Computed values

Calculations on CoNiSi2As2 (R3m) (+1.2% shear strain between [1-100] and [11-20]) with WC yield a density of states within about 0.2 eV of the Fermi level of 0.449 states/eV per atom.
Calculations on tetragonal HfTiZr2O8 (#111) (-3% uniaxial strain along [001]) with DFT (LDA) yield an energy relative to the unstrained cell of 11.13 meV/atom and a uniaxial stress, positive in tension of -11.51 GPa.
With PBEsol+U, we obtain for cubic Mn2AlTaO6 (#225) (remark: not the ground state) a largest spin moment on one atom of 4.761 μB.
With DFT (r2SCAN), we obtain for an ultrathin sheet of SnScSbTe4 (remark: doubtful) an electron affinity of 3.70 eV.
Calculations on orthorhombic TaVNbCN2 (#38) with DFT (r2SCAN) yield a density of states within about 0.4 eV of the Fermi level of 0.289 states/eV per atom.
Calculations on monoclinic HfPtS4 (#10) (-1% biaxial strain in the (100) plane) with PET-OMAD-S+D3(BJ) (machine-learned potential) (remark: without LO-TO splitting) yield a top optical phonon of 358 cm⁻¹.
Calculations on CdHgSTe (R3m) with MACE-MPA-0 (machine-learned potential) yield an elastic constant C44 of 11.30 GPa, a Poisson's ratio (Hill average) of 0.344, a longitudinal speed of sound in a polycrystal of 2.991 km/s, a transverse speed of sound in a polycrystal of 1.461 km/s and an elastic Debye temperature of 154.1 K.
Calculations on α-Ga2O3 (+1% uniaxial strain along [0001]) with DFT-PBEsol yield a hole mass (harmonic mean over directions) of 1.332 m_e, an energy relative to the unstrained cell of 0.786 meV/atom and a uniaxial stress, positive in tension of 2.849 GPa.
With DFT-PBEsol, we obtain for trigonal ordered Mg0.5Zn0.5O (#156) a lowest optical phonon at the zone centre (negative if imaginary) of 131.1 cm⁻¹, a mean electronic relative permittivity of 3.804 and a long-wavelength refractive index (mean over directions) of 1.950.
With DFT-PBE, we obtain for Sr3Co4Sb4 (Fmm2) a volume of 22.5 Å³ per atom.
Calculations on Bi4O4TeSe (Cmmm) (+1% uniaxial strain along [010]) with DFT-PBEsol yield a volume of 19.2 Å³ per atom.
Calculations on orthorhombic Mn2Ir2SnSi (#31) with PET-OMat-S (machine-learned potential) yield a bulk modulus of 107 GPa.
Calculations on L12 Cu3Au with PET-OMat-S (machine-learned potential) yield a bulk modulus of 141 GPa. In experiments on it, the bulk modulus is 152 GPa.
Calculations on trigonal Sn2Si4C3Ge3 (#156) with DFT-PBE (remark: doubtful: it includes the strain energy of another functional's geometry) yield an energy of formation of 0.45 eV per atom.
Calculations on h-BN (-0.75% biaxial strain in the (0001) plane) with rev-vdW-DF2 yield a calculated smallest direct gap of 3.581 eV. Measurements on BN (hexagonal (layered), P63/mmc) find a smallest direct gap of 6.42 eV (film, 300 K, photocurrent excitation spectroscopy).
With DFT-PBEsol, we obtain for Ba2PbHfO6 (Fm-3m) (on the lattice of Ba2PbTiO6) (remark: without LO-TO splitting) a top optical phonon of 844 cm⁻¹.
With PET-OMAD-S (machine-learned potential), we obtain for hexagonal AuCu3Sn4 (#187) (+3.6% shear strain between [1-100] and [0001]) an energy relative to the unstrained cell of 3.361 meV/atom and a shear stress of 1.528 GPa.
With DFT-PBEsol, we obtain for rock-salt LiH a static permittivity of 14.0. Measurements on it find a static permittivity of 13.2 (298 K, 6Li isotope).
With PBE+D3(BJ), we obtain for monoclinic ZrSnS4 (#12) an energy of formation of -1.03 eV per atom.
Calculations on stishovite (SiO2) with WC yield an energy of formation of -2.71 eV per atom. Experimentally, it has a formation enthalpy of -874.4 kJ/mol (stishovite, 298 K).
Calculations on monoclinic Cd4SSe2Te (#6) with DFT-PBEsol yield a lowest optical phonon at the zone centre (negative if imaginary) of 28.54 cm⁻¹.
Calculations on tetragonal ordered Zr0.5Ti0.5O2 (#115) (at 5 GPa) with DFT-PBEsol yield a lowest optical phonon at the zone centre (negative if imaginary) of -139.0 cm⁻¹.
With SCAN, we obtain for BaSrHfNbO6 (F-43m) a density of states within about 0.2 eV of the Fermi level of 0.221 states/eV per atom.
With DFT-PBE, we obtain for orthorhombic CdCoO2 (#26) (spins alternating (001) planes) (remark: doubtful: it includes the strain energy of another functional's geometry) an energy relative to the ferromagnetic start of -41.73 meV per Co atom.